When K2O (Fm-3m) is measured, the volume is 22.22 Å³/atom (diffraction). With GGA-PBEsol, we obtain for antifluorite dipotassium monoxide a volume of 21 Å³/atom.
Calculations on ordered Sn0.5Ge0.4Si0.1 (No. 82) with r²SCAN+SOC yield a volume of 28 Å³/atom.
With MACE-MPA-0+D3(BJ) (machine-learned potential), we obtain for Sr3Bi2Se6 (No. 166) (-0.5% uniaxial strain parallel to [1-100]) a volume of 29 Å³/atom.
With LDA+U, we obtain for CuAl2AsSe2 (No. 119) a volume of 21 Å³/atom.
With PET-OMat-S (machine-learned potential), we obtain for CaLuZn4 (F-43m) a volume of 19 Å³/atom.
Calculations on Sr2ZnBi2 (Cmc21) with r²SCAN+SOC yield a volume of 34 Å³/atom.
Calculations on CuGePAs (No. 160) with DFT-LDA yield a volume of 19 Å³/atom.
With HSE06 hybrid DFT, we obtain for Ir5Pt3 (P4/mmm) a volume of 14 Å³/atom.